Computed values

ZnAuPS4 (I-4); r²SCAN+rVV10; E<sub>form</sub>: -0.4 eV atom⁻¹
Cs<sub>2</sub>MgTiMo<sub>4</sub>O<sub>16</sub> (P-1, no. 2); r2SCAN meta-GGA; E<sub>form</sub>: -2.4 eV atom⁻¹
Cs4CdGa12Sb6P4 (I-43m); r2SCAN meta-GGA; E<sub>form</sub>: -0.4 eV atom⁻¹
In2SnTe3 (Immm); r²SCAN+rVV10; E<sub>form</sub>: -0.3 eV atom⁻¹
Zr<sub>2</sub>N (P4<sub>2</sub>/mnm, no. 136); r2SCAN meta-GGA; E<sub>form</sub>: -1.4 eV atom⁻¹
ZrTi<sub>2</sub>B<sub>4</sub>C (R-3m, no. 166); r2SCAN meta-GGA; E<sub>form</sub>: -1.0 eV atom⁻¹
Ca<sub>2</sub>Th<sub>4</sub>P<sub>5</sub> (I4/mmm, no. 139); r2SCAN meta-GGA; E<sub>form</sub>: -1.5 eV atom⁻¹
MnFeCoNiB<sub>4</sub> (Pmm2, no. 25); r2SCAN meta-GGA; E<sub>form</sub>: -0.3 eV atom⁻¹
PtBeSi (Pnma, no. 62); r2SCAN meta-GGA; E<sub>form</sub>: -0.4 eV atom⁻¹
Li<sub>2</sub>BeSiS<sub>4</sub> (P-42c, no. 112); HSE06 hybrid DFT; E<sub>form</sub>: -1.1 eV atom⁻¹
Ti<sub>2</sub>NTe<sub>2</sub> (I4/mmm, no. 139); r²SCAN+D4; E<sub>form</sub>: -1.1 eV atom⁻¹
Lu<sub>2</sub>Ta<sub>3</sub>N<sub>4</sub> (I4/mmm, no. 139); r2SCAN meta-GGA; E<sub>form</sub>: -1.4 eV atom⁻¹
VW (Cmmm, no. 65); GGA-PBEsol; E<sub>form</sub>: -0.1 eV atom⁻¹
rock-salt CaO (Fm-3m); HSE06 hybrid DFT; E<sub>form</sub>: -3.0 eV atom⁻¹ [experimental value: formation enthalpy -635.09 kJ/mol (lime, 298 K, calorimetry)]
ScTi<sub>4</sub>N<sub>5</sub> (R-3m, no. 166); r2SCAN meta-GGA; E<sub>form</sub>: -2.0 eV atom⁻¹
Sr<sub>3</sub>PdO<sub>4</sub> (Pnma, no. 62); r²SCAN+rVV10; E<sub>form</sub>: -2.4 eV atom⁻¹
Al2Ti2SnSi2O13 (P312); r2SCAN meta-GGA; E<sub>form</sub>: -3.0 eV atom⁻¹
Ga<sub>2</sub>Se<sub>5</sub> (I4/m, no. 87); r²SCAN+rVV10; E<sub>form</sub>: -0.5 eV atom⁻¹
K<sub>2</sub>Ge<sub>2</sub>Se<sub>3</sub> (C2/m, no. 12); r²SCAN+rVV10; E<sub>form</sub>: -0.7 eV atom⁻¹
ordered Mg<sub>0.25</sub>Zn<sub>0.75</sub>Au (R-3m, no. 166); r2SCAN meta-GGA; E<sub>form</sub>: -0.3 eV atom⁻¹
Cs2RbInBiAs (Ima2); r²SCAN+rVV10; E<sub>form</sub>: -0.6 eV atom⁻¹
PdPb<sub>3</sub>Bi<sub>2</sub> (P4/nmm, no. 129); optB86b-vdW; E<sub>form</sub>: -0.1 eV atom⁻¹
rock-salt CdS; r2SCAN meta-GGA; E<sub>form</sub>: -0.7 eV atom⁻¹ [experimental value: CdS (P63mc): formation enthalpy -150 kJ/mol (298 K, thermochemical tables)]
MgZrN<sub>2</sub> (R-3m, no. 166); r2SCAN meta-GGA; E<sub>form</sub>: -1.6 eV atom⁻¹